Calculated properties

At the LDA level, cubic SnTiF<sub>6</sub> (No. 225) shows a frequency of the lowest Γ-point optical mode (negative values denote imaginary frequencies) of -46.11 cm^-1.
According to r²SCAN, trigonal UBi<sub>2</sub>O<sub>6</sub> (No. 164) (+2% biaxial strain in the (0001) plane) has a total (electronic + ionic) dielectric constant of 49.0.
According to evGW0@r2SCAN, vacancy-ordered double perovskite cesium hexachloroplatinate (+0.8% uniaxial strain along [110]) has a computed minimum vertical band gap of 5.045 eV. As measured, unstrained Cs2PtCl6 (Fm-3m) has an optical gap of 2.16 eV (powder).
According to GGA-PBEsol, trigonal SiSb<sub>4</sub>Se<sub>7</sub> (No. 164) (remark: doubtful: it includes the strain energy of another functional's geometry) has a ΔE<sub>f</sub> of -0.21 eV atom⁻¹.